MnO(OH) (Pnma): theory against experiment

Volume. Calculations give 8.77 Å³/atom with r²SCAN, 8.85 Å³/atom with r2SCAN+U, 8.71 Å³/atom with r2SCAN+U+rVV10 and 8.63 Å³/atom with r2SCAN+rVV10. Experiment gives 8.72 Å³/atom (diffraction).

Bulk modulus. Calculations give 104 GPa with r2SCAN+rVV10, 96 GPa with r2SCAN+U and 95 GPa with r²SCAN. Experiment gives 84 GPa (powder, energy-dispersive XRD in a multi-anvil press).

Density. Calculations give 4.12 g/cm³ with r2SCAN+U, 4.16 g/cm³ with r²SCAN, 4.19 g/cm³ with r2SCAN+U+rVV10 and 4.23 g/cm³ with r2SCAN+rVV10. Measurements give 4140 kg/m³, or 4.14 g/cm³ (groutite, α), 4.172 g/cm³ (groutite, calculated from lattice constants, X-ray cell), 4.2 g/cm³ (groutite, given as specific gravity) and 4.144 g/cm³ (groutite, measured specific gravity).